First-principles data

Calculations on Zn4SSe2Te [Pm] with PET-MAD-S 1.6 (machine-learned potential) yield an incompressibility of 59 GPa.
With DFT-PBE, we obtain for face-centered cubic hafnium a volume per atom of 22.6 Å^3/atom. In experiments on Hf (P63/mmc), the volume is 22.35 Å³/atom (diffraction).
With DFT-r2SCAN, we obtain for CuIn3 [C2/m] a density of states within about 0.2 eV of the Fermi energy of 0.344 states/eV per atom and a Fermi velocity averaged over the Fermi surface of 11.07 10⁵ m/s.
Calculations on 2H-WSe2 [P63/mmc] (-2.25% biaxial strain in the (0001) plane, other dimensions held) with PET-MAD-S 1.6+D3(BJ) (machine-learned potential) yield a lowest optical phonon frequency at Γ (imaginary shown as negative) of 23.11 cm⁻¹.
Calculations on LiBaGaF6 [P312] with DFT-PBE yield a volume per atom of 15.3 Å^3/atom.
With vdW-DF, we obtain for Ta2ZrCN2 [Cm] a volume per atom of 12.8 Å^3/atom.
With DFT-PBEsol, we obtain for SnSi4C2Ge3 [Cm] (+1% uniaxial deformation along [001]) a density of states within about 0.2 eV of the Fermi energy of 0.069 states/eV per atom, a strain energy of 1.163 meV per atom and a longitudinal stress in uniaxial tension (+) or compression (−) of 2.192 GPa.
Calculations on YSc2InN4 [I-4m2] with PET-OMat-S (machine-learned potential) yield a lowest optical phonon frequency at Γ (imaginary shown as negative) of 115.2 cm⁻¹.
Calculations on lanthanum lutetium oxide [P3m1] ((0001) biaxial strain, ε = +1%) with WC yield a strain energy of 2.252 meV per atom and an average in-plane normal stress (+ tensile, − compressive) of 2.619 GPa.
With DFT-PBE, we obtain for a nanosheet of platinum(IV) sulfide (biaxially strained in plane by +2%) an electron affinity χ of 4.69 eV.
With DFT-PBE, we obtain for Ba2HfZrTe6 [P-3m1] (at 2 GPa) a relative volume change of -5.416 %.
With PBE+D3(BJ), we obtain for face-centered cubic gold a volume per atom of 17.2 Å^3/atom. Experimentally, it has a volume of 16.88 Å³/atom (293 K, diffraction).